{"compound": "Ca2AgSn", "space_group": "Fm-3m", "method": "OFR2", "atomic volume [Å3/atom]": 25.8}
{"compound": "Au4Sn", "space_group": "I-42m", "method": "GGA-PBEsol", "DOS near EF (about ±0.4 eV) [states/eV per atom]": 0.267, "frequency of the highest optical mode at Γ in the computed cell [cm-1]": 179.1}
{"compound": "Lu2PbI2", "space_group": "R-3m", "method": "optB88-vdW", "remark": "doubtful: the gap is so narrow that the bands may be crossed or inverted", "computed minimum direct band gap [eV]": 0.599}
{"compound": "Pb5CdS5Se", "space_group": "P3m1", "system": "+2% strain along the [0001] axis, no transverse cell relaxation", "method": "r²SCAN", "computed minimum direct band gap [eV]": 0.957}
{"compound": "RbPtH2", "space_group": "Cmcm", "method": "PET-MAD-S 1.6 (machine-learned potential)", "G_VRH [GPa]": 12.82, "Hill Young's modulus EH [GPa]": 32.35, "Poisson's ratio νH in the Hill approximation": 0.262, "aggregate compressional wave velocity VP [km/s]": 2.635, "aggregate shear-wave velocity VS [km/s]": 1.497, "θD from elastic constants [K]": 181.0}
{"compound": "Ti2NbRhAl4", "space_group": "Pmmm", "method": "r²SCAN", "DOS near EF (about ±0.2 eV) [states/eV per atom]": 0.646}
{"compound": "BaCd2Pb3S6", "space_group": "C2/m", "method": "GGA-PBEsol", "hole eff. mass (directional harmonic avg.) [m_0]": 0.478, "G_VRH [GPa]": 21.83, "Hill Young's modulus EH [GPa]": 58.28, "Poisson's ratio νH in the Hill approximation": 0.335, "aggregate compressional wave velocity VP [km/s]": 3.645}
{"compound": "RhCu3", "space_group": "P-6m2", "method": "GGA-PBEsol", "lowest zone-center optical phonon frequency (negative if imaginary) [cm-1]": 78.66, "phonon contribution to the basal-plane electrical resistivity at 300 K [μΩ-cm]": 7.217, "c-axis electron-phonon resistivity at 300 K [μΩ-cm]": 9.536, "dimensionless electron–phonon coupling λel-ph": 0.329, "conduction-electron mean free path at 300 K [nm]": 10.70}
{"compound": "SrAl2O4", "space_group": "C2", "method": "r²SCAN", "lowest zone-center optical phonon frequency (negative if imaginary) [cm-1]": 72.17, "average electronic part of the relative permittivity": 2.752, "mean long-wavelength refractive index": 1.659, "lab value": "SrAl2O4 (P21): refractive index = 1.663 (at 589 nm, greatest principal value)"}
{"compound": "LuIn3O4F4", "space_group": "P1", "method": "WC", "electron effective mass m* [m_0]": 0.29}
{"compound": "Ba2MgCu", "space_group": "R3m", "method": "r²SCAN", "ρ(300 K) [μΩ-cm]": 51.0}
{"compound": "CaGeSeO6", "space_group": "P312", "method": "GGA-PBEsol", "formation energy from the elements [eV/atom]": -1.69}
{"compound": "In3Ga2N4As", "space_group": "R3m", "method": "PET-OMAD-S (machine-learned potential)", "elastic stiffness constant C44 [GPa]": 38.77, "Poisson's ratio νH in the Hill approximation": 0.336, "calculated Vickers hardness (empirical relation) [GPa]": 6.405, "aggregate compressional wave velocity VP [km/s]": 5.168, "aggregate shear-wave velocity VS [km/s]": 2.571, "θD from elastic constants [K]": 341.5}
{"compound": "PbSi6C2Ge5", "space_group": "R3m", "method": "MACE-MPA-0 (machine-learned potential)", "bulk modulus B0 [GPa]": 77}
{"compound": "ZnCd2S3", "space_group": "P-3m1", "method": "r²SCAN", "D_calc [g cm⁻³]": 5.660, "mean nearest-neighbor separation [angstrom]": 2.638, "lattice constant a [angstrom]": 3.757, "c [angstrom]": 9.274, "avg. NN distance at the Zn site (6 neighbors) [angstrom]": 2.576}
{"compound": "Ti2S4Br3Cl", "space_group": "P1", "method": "LDA", "remark": "doubtful: it includes the strain energy of another functional's geometry", "formation energy from the elements [eV/atom]": -1.29}
{"compound": "ZnLaAg2", "space_group": "R-3m", "method": "r²SCAN", "elastic stiffness constant C13 [GPa]": 47.61, "elastic stiffness constant C33 [GPa]": 78.05, "elastic stiffness constant C44 [GPa]": 21.89, "Poisson's ratio νH in the Hill approximation": 0.347, "aggregate compressional wave velocity VP [km/s]": 3.543, "aggregate shear-wave velocity VS [km/s]": 1.716}
{"compound": "hcp Cd", "space_group": "P63/mmc", "system": "-1.5% uniaxial strain along [11-20]", "method": "rSCAN", "atomic volume [Å3/atom]": 21.9, "lab value": "unstrained Cd (P63/mmc): volume = 21.59 Å³/atom (diffraction)"}
{"compound": "Mn3PdC", "space_group": "Pm-3m", "method": "LDA", "remark": "not the ground state", "net spin moment [μ_B/atom]": 0.00}
{"compound": "B4NAs2Bi", "space_group": "I-4", "method": "SevenNet-l3i5 (machine-learned potential)", "formation energy from the elements [eV/atom]": 0.35}
{"compound": "VAlO2", "space_group": "R-3m", "method": "LDA", "atomic volume [Å3/atom]": 10.0}
{"compound": "SrCa2LaIr", "space_group": "P4/mmm", "method": "GGA-PBEsol", "computed Eg [eV]": 0.00}
{"compound": "TiMoNi", "space_group": "Fmmm", "method": "SevenNet-l3i5 (machine-learned potential)", "remark": "doubtful: it relaxed to a cell whose proportions differ from the given one's by over 8%", "formation energy from the elements [eV/atom]": -0.29}
{"compound": "TiWZn4", "space_group": "F-43m", "method": "MACE-MPA-0 (machine-learned potential)", "formation energy from the elements [eV/atom]": -0.02}